We ran HSE06 on SnZnP14 (Pnma) (+3% uniaxial strain along [010], other dimensions held) and found that its calculated smallest direct gap is 1.833 eV, its energy relative to the unstrained cell is 10.38 meV/atom and its uniaxial stress, positive in tension is 4.996 GPa. In experiments on unstrained SnZnP14 (Pnma), the band gap is 1.6 eV.

When SiIBr2 (C2/m) is calculated with MACE-MPA-0+D3(BJ) (machine-learned potential), the volume is 37.2 Å³ per atom.

When Ca2BiTaO6 (Fm-3m) is calculated with MACE-MPA-0 (machine-learned potential), the energy relative to the Amm2 structure is 201.9 meV/atom.

We ran MACE-MPA-0 (machine-learned potential) on Ni4EuSb2 (R-3m) and found that its volume is 17.8 Å³ per atom.

We ran r²SCAN on Pt8Mg (I4/mmm) and found that its formation energy is -0.30 eV per atom.

We ran BEEF-vdW on Al4CuNi2 (R3m) and found that its density of states within about 0.2 eV of the Fermi level is 0.456 states/eV per atom.

We ran r²SCAN on Mg2Pt3Fe (P4/mmm) and found that its density of states within about 0.2 eV of the Fermi level is 0.518 states/eV per atom, its spin polarisation near the Fermi level is -45.96 % and its largest spin moment on one atom is 3.464 μB.

When CsGeTaS5 (P-1) (+1.2% biaxial strain in the (001) plane) is calculated with HSE06, the calculated smallest direct gap is 1.958 eV.

When ZrHf3S6Se2 (C2/m) is calculated with PBE0, the calculated smallest direct gap is 2.072 eV.

When Cr2MnO8 (P-3) (spins parallel) is calculated with r2SCAN+rVV10, the magnetic moment is 0.27 μB per atom.

We ran HSE12s on AuCu3-type Pd3Sc and found that its density of states within about 0.4 eV of the Fermi level is 0.358 states/eV per atom.

When Tl3Pt2 (P-3m1) is calculated with r²SCAN, the bulk modulus is 88 GPa.

When C5H10N2S2 (C2/c) is calculated with HSE06+D3, the calculated band gap is 4.75 eV.

We ran M06-SX on YBiO2Se (Cmcm) (+1.2% biaxial strain in the (100) plane) and found that its calculated band gap is 2.46 eV.

When AlFe8 (I4/mmm) is calculated with r2SCAN-L (remark: doubtful: it includes the strain energy of another functional's geometry), the formation energy is -0.07 eV per atom.

When Zn2Mg3Se2Te3 (Imm2) is calculated with r²SCAN (remark: doubtful), the hole mass (harmonic mean over directions) is 0.431 m_e.

When hexagonal WO3 (P6/mmm) (+3.38% shear strain between [1-100] and [0001]) is calculated with HSE06, the mean distance to the nearest neighbour is 1.897 Å, the shortest distance from O to its first shell of neighbours is 1.895 Å and the longest distance from O to its first shell of neighbours is 1.898 Å.

We ran vdW-DF2 on CoRuAcO6 (P312) and found that its density of states within about 0.2 eV of the Fermi level is 0.445 states/eV per atom, its spin polarisation near the Fermi level is 84.98 % and its largest spin moment on one atom is 1.372 μB.

When Pd3CrAs2 (Ibam) is calculated with r²SCAN, the volume is 15.7 Å³ per atom.

When MnNaCsCl4Br2 (I-4m2) is calculated with TASK, the largest spin moment on one atom is 3.399 μB.

When L10 VPt (on the lattice of PtMn) is calculated with AM05, the density of states within about 0.4 eV of the Fermi level is 0.958 states/eV per atom.

We ran LDA on GaPdMg (I4mm) (remark: doubtful: it includes the strain energy of another functional's geometry) and found that its formation energy is -0.59 eV per atom.

We ran PBEsol on ScLaLi6 (P4/mmm) and found that its calculated band gap is 0.00 eV.

When Al4Se4TeS (Pmm2) is calculated with M05-2X, the calculated smallest direct gap is 5.713 eV.